Simulation summary

Task: estimate the PET-OMAD-S (machine-learned potential) result for K2Sb2SSe3 in P1.
Answer: bulk modulus 16 GPa

Task: estimate the r2SCAN result for Zr₂VMo in R3̄m, no. 166.
Answer: magnetic moment 0.00 μB/atom

Q: What does PBEsol give for Cd₂La₂CuAgP₄ in Cm, no. 8 (lattice fixed to that of Mg₂La₂CuAgP₄) (remark: without LO-TO splitting)?
A: The highest zone-center phonon is 319 cm-1.

Task: estimate the LDA result for HgSnSe in Cmme, no. 67 (+2% (001) biaxial strain, out-of-plane dimension fixed).
Answer: lowest optical phonon at the zone centre (negative if imaginary) -53.93 cm⁻¹

Task: estimate the HSE06 result for La2Y2O in P4/mmm.
Answer: calculated band gap 0.00 eV

Task: estimate the MACE-MPA-0 (machine-learned potential) result for Na2HgSiTe4 in I-42m.
Answer: volume 37.3 Å³/atom

Task: estimate the PET-OMAD-S (machine-learned potential) result for ordered MgS₀.₂₅Se₀.₇₅ in Pm3̄m, no. 221 (pressurized to 6 GPa).
Answer: volume 18.1 Å³/atom

Task: estimate the rVV10 result for ordered Cd₀.₂₅Zn₀.₇₅O in R3̄m, no. 166.
Answer: volume 11.2 Å³/atom

Q: What does HISS+SOC give for lithium gallium disulfide in I4̄2d, no. 122?
A: The calculated band gap is 4.86 eV.
In the lab, LiGaS2 (orthorhombic Pna21) shows a band gap of 4.15 eV (single crystal, optical absorption).

Task: estimate the HSE06 result for Nb₂Ni₃Co in R3̄m, no. 166 (pressurized to 2.5 GPa) (remark: without LO-TO splitting).
Answer: highest zone-center phonon 406 cm-1

Task: estimate the LDA result for Fe₈In in I4/mmm, no. 139 (remark: doubtful: it includes the strain energy of another functional's geometry).
Answer: formation energy 0.20 eV/atom

Q: What does PET-MAD-S 1.6 (machine-learned potential) give for Al₂C in P6₃/mmc, no. 194?
A: The volume is 13.5 Å³/atom.